Simulation summary

* PaO<sub>5</sub>I (space group P2<sub>1</sub>2<sub>1</sub>2<sub>1</sub>): HSE06 theoretical smallest direct gap 4.27 eV, theoretical band gap with SOC 3.96 eV
* PbSrO<sub>2</sub> (space group P2<sub>1</sub>/m): HSE06 theoretical smallest direct gap 3.32 eV
* RbMgSb (space group P4/nmm): HSE06 theoretical smallest direct gap 1.70 eV
* AlPO<sub>4</sub> (space group Cmmm): HSE06 theoretical smallest direct gap 5.45 eV, D<sub>calc</sub> 4.22 g cm⁻³, ΔE vs. competing phases 355 meV atom⁻¹ [measured: AlPO4 (phase not stated): density 2.59 g/cm³ (298 K, hexagonal)]
* PaNdO<sub>4</sub> (space group I4<sub>1</sub>/amd): HSE06 (remark: 4f levels left out) theoretical smallest direct gap 4.60 eV
* TiCu<sub>4</sub>Se<sub>4</sub> (space group P-43m): r2SCAN theoretical smallest direct gap 1.54 eV [measured: smallest direct gap 1.35 eV (cubic, Cu-disordered, powder, UV-Vis spectrophotometry)]
* LiAsH<sub>2</sub> (space group C2): r2SCAN+rVV10 theoretical smallest direct gap 2.88 eV
* K<sub>3</sub>BP<sub>2</sub> (space group Immm): HSE06 theoretical smallest direct gap 2.59 eV
* FeRbSe<sub>2</sub> (space group C2/c): HSE06 theoretical smallest direct gap 2.31 eV
* AlSbI (space group P-3m1): HSE06 theoretical smallest direct gap 1.54 eV
* Hf<sub>2</sub>PbO<sub>5</sub> (space group Amm2): HSE06 theoretical smallest direct gap 4.18 eV
* kappa-Al<sub>2</sub>O<sub>3</sub>: r2SCAN theoretical smallest direct gap 5.99 eV [measured: Al2O3 (sapphire, R-3c): band gap 9.0 eV (300 K)]
* Y<sub>2</sub>POF (space group P-3m1): HSE06 theoretical smallest direct gap 3.08 eV
* Ga3GeS3 (space group R-3m): HSE06 theoretical smallest direct gap 0.77 eV
* Al4C3 (space group Fd-3m): HSE06 theoretical smallest direct gap 1.89 eV, D<sub>calc</sub> 3.07 g cm⁻³, ΔE vs. competing phases -175 meV atom⁻¹ [measured: Al4C3 (R-3m): density 2.99 g/cm³ (theoretical density)]
* SbBO<sub>4</sub> (space group I-4): HSE06 theoretical smallest direct gap 4.99 eV
* Ba<sub>3</sub>K<sub>3</sub>AsP<sub>2</sub> (space group Cmcm): HSE06 theoretical smallest direct gap 1.21 eV
* PdCs<sub>3</sub>ClF<sub>4</sub> (space group Imm2): r2SCAN+rVV10 theoretical smallest direct gap 2.60 eV
* K3TbCl6 (space group R3): HSE06 (remark: 4f levels left out) theoretical smallest direct gap 6.82 eV
* SrTl<sub>2</sub>O<sub>2</sub> (space group R-3m): HSE06 theoretical smallest direct gap 2.67 eV, D<sub>calc</sub> 8.11 g cm⁻³
* SrLiP (space group P6<sub>3</sub>/mmc): HSE06 theoretical smallest direct gap 2.18 eV
* AgAsOF<sub>4</sub> (space group I-4): HSE06 theoretical smallest direct gap 3.84 eV
* Cd<sub>3</sub>SiO<sub>5</sub> (space group P-43m): HSE06 theoretical smallest direct gap 2.62 eV, D<sub>calc</sub> 6.34 g cm⁻³, ΔE vs. competing phases 96 meV atom⁻¹
* Sr2P2O7 (space group Pnma): HSE06 theoretical smallest direct gap 6.99 eV
* K2CoTlH6 (space group Fm-3m): HSE06 theoretical smallest direct gap 2.58 eV
* K2BeSnS4 (space group I-42m): r2SCAN+rVV10 theoretical smallest direct gap 2.94 eV
* CrHgO<sub>4</sub> (space group Imma), no spin: r2SCAN+rVV10 theoretical smallest direct gap 2.36 eV
* MoOF<sub>4</sub> (space group P2<sub>1</sub>): HSE06 theoretical smallest direct gap 5.63 eV
* ThSeS (space group Pnma): HSE06 theoretical smallest direct gap 1.16 eV, D<sub>calc</sub> 8.05 g cm⁻³, ΔE vs. competing phases -57 meV atom⁻¹
* HfZrS6 (space group Pm): HSE06+D3 theoretical smallest direct gap 1.97 eV, D<sub>calc</sub> 4.88 g cm⁻³, ΔE vs. competing phases 0 meV atom⁻¹
* zinc-blende MnSe (space group F-43m): HSE06 theoretical smallest direct gap 3.30 eV, D<sub>calc</sub> 4.32 g cm⁻³ [measured: MnSe (F-43m): band gap 3.4 eV (film); MnSe (Fm-3m): density 5.45 g/cm³]
* Ba3B6O11F2 (space group P21): HSE06 theoretical smallest direct gap 7.08 eV